DFT-PBEsol predicts that Fe2CoNi3 (P2/m) has a volume of 10.7 Å³ per atom.
DFT-HSE06 gives trigonal CoMnCsCl6 (P312) (remark: doubtful) a hole mass (harmonic mean over directions) of 4.168 m_e.
DFT (LDA) predicts that Sb4S2TeSeCl4 (Cm) (remark: doubtful: it includes the strain energy of another functional's geometry) has a formation energy of -0.56 eV per atom.
DFT-HSE06 predicts that monoclinic Hg2Cd5STe6 (Cm) ((001) biaxial strain, ε = -1.2%) has a volume of 33.4 Å³ per atom.
DFT-r2SCAN gives cubic Pd3Zr (Pm-3m) a density of states within about 0.2 eV of the Fermi level of 0.417 states/eV per atom, a mean Fermi velocity of 2.559 10⁵ m/s, a shear modulus (Hill average) of 83.52 GPa, a Young's modulus (Hill average) of 218.2 GPa, an elastic constant C11 of 276.0 GPa and an elastic constant C12 of 144.0 GPa.
Measurements on unstrained Fe2O3 (γ) find a saturation moment per atom of 0.472 μB (4.2 K). DFT-HSE06 predicts that Rh2O3(II)-type ferric oxide (Pbcn) (ε_biax = -2.25% in the (100) plane, all other strains zero) has a magnetic moment of 2.00 μB per atom.
DFT-PBEsol predicts that NaAg6Sn2 (P4/mmm) has a bulk modulus of 59 GPa.
DFT-PBEsol predicts that rhombohedral Ga4C3 (R-3m) (remark: doubtful: the gap is so narrow that the bands may be inverted) has an electron effective mass of 0.21 electron masses.
DFT (LDA) gives trigonal ordered HfS1.5Te0.5 (P3m1) a formation energy of -1.47 eV per atom.
mBEEF predicts that VHf3S4Te4 (P3m1) (+2.4% shear strain between [11-20] and [0001]) (remark: doubtful: the cells may differ in a second way, such as a distortion that only some of them made, so their differences needn't come from the stated change) has a density of states within about 0.4 eV of the Fermi level of 0.293 states/eV per atom, a spin polarisation near the Fermi level of 29.11 % and a largest spin moment on one atom of 1.726 μB.
DFT-r2SCAN predicts that orthorhombic Lu4CaSrO8 (Amm2) has a volume of 13.8 Å³ per atom.
PET-OMat-S (machine-learned potential) predicts that TiRu6Al5 (Cmmm) has a volume of 13.8 Å³ per atom.
DFT-PBEsol gives hexagonal Sn2ZnNiU2 (P-6m2) ((0001) biaxial strain, ε = +2%) a computed band gap of 0.00 eV.
When TiS2 (P-3m1) is measured, the bulk modulus is 45.9 GPa (by x-ray diffraction under pressure). r2SCAN+D3(BJ) gives 1T-titanium disulfide a bulk modulus of 44 GPa.
DFT-PBEsol gives InAl3Sb2As2 (R3m) a volume of 27.3 Å³ per atom.
DFT-HSE06 gives orthorhombic MgSrO2 (Cmcm) (remark: doubtful: it includes the strain energy of another functional's geometry) a formation energy of -2.67 eV per atom.